Task: estimate the PBEsol result for ZnScAlO4 (R3m) (at 4 GPa).
Answer: volume 11 Å³ per atom

Q: What does PW91 give for BaAs2 (P6/mmm)?
A: The volume is 29 Å³ per atom.
When BaAs2 (Pc) is measured, the volume is 28.99 Å³/atom (diffraction).

Task: estimate the PBEsol result for Ti6VC2N5 (R3m) ((0001)-plane biaxial strain: +1.5%).
Answer: volume 10 Å³ per atom

Task: estimate the MS2 result for antifluorite Li2S (Fm-3m) (+1% biaxial strain in the (001) plane).
Answer: volume 15 Å³ per atom
Experiment gives unstrained Li2S (Fm-3m) a volume of 15.62 Å³/atom (diffraction).

Q: What does PBE give for alpha-Si3N4?
A: The volume is 11 Å³ per atom.
Experiment gives Si3N4 (P31c) a volume of 10.49 Å³/atom (diffraction).

Q: What does PBEsol give for Mg6S4TeSe (P3) ((0001)-plane biaxial strain: -3.6%)?
A: The volume is 24 Å³ per atom.

Q: What does GFN1-xTB (tight binding) give for GaAl2As3 (Imm2) (-2.4% uniaxial strain parallel to [100])?
A: The volume is 22 Å³ per atom.

Q: What does GFN1-xTB (tight binding) give for Ti2CN (P4/mmm)?
A: The volume is 10 Å³ per atom.

Q: What does r2SCAN+D4 give for CaMg2N2 (P-3m1)?
A: The volume is 13 Å³ per atom.

Task: estimate the PBE result for Na2ScTa2O8 (P4/mmm).
Answer: volume 15 Å³ per atom

Q: What does PET-OMAD-S (machine-learned potential) give for SiSe2 (C2) (+1% biaxial strain in the (001) plane)?
A: The volume is 31 Å³ per atom.
Measurements on unstrained SiSe2 (Ibam) find a volume of 28.25 Å³/atom (diffraction).

Task: estimate the SevenNet-0 (machine-learned potential) result for MnCr2O4 (F-43m) ((001)-plane biaxial strain: -2%).
Answer: volume 11 Å³ per atom
Experimentally, unstrained MnCr2O4 (Fd-3m) has a volume of 10.72 Å³/atom (diffraction).

Q: What does LDA give for Cd3ZnSe4 (Pm) (+2.4% uniaxial strain along [100])?
A: The volume is 26 Å³ per atom.

Task: estimate the LDA result for TaNbCN (R3m).
Answer: volume 11 Å³ per atom

Task: estimate the PBE result for PtNi3 (Cmmm).
Answer: volume 12 Å³ per atom

Q: What does PET-OMat-S (machine-learned potential) give for Zr5Al2C3 (R-3m)?
A: The volume is 17 Å³ per atom.

Task: estimate the PBEsol result for Li2NiCl4 (Cmmm).
Answer: volume 18 Å³ per atom

Q: What does rVV10 give for HfSnS2Se2 (P3m1) (-0.75% uniaxial strain along [11-20])?
A: The volume is 25 Å³ per atom.

Q: What does PBE give for tetragonal HfO2 (at 8 GPa)?
A: The volume is 11 Å³ per atom.
In experiments on HfO2 (P21/c) at ambient pressure, the volume is 11.53 Å³/atom (diffraction).

Task: estimate the PET-OMat-S (machine-learned potential) result for SnBi (I-4m2).
Answer: volume 32 Å³ per atom

Task: estimate the MACE-MPA-0 (machine-learned potential) result for SrHfCO (P3m1).
Answer: volume 18 Å³ per atom

Q: What does PBEsol give for Pb2Zn3S4Se (Imm2)?
A: The volume is 25 Å³ per atom.

Q: What does MACE-MPA-0 (machine-learned potential) give for MgNiO2 (R-3m) (-2.4% biaxial strain in the (0001) plane)?
A: The volume is 9 Å³ per atom.

Task: estimate the PET-OMat-S+D3(BJ) (machine-learned potential) result for Zn2SSe (R3m).
Answer: volume 21 Å³ per atom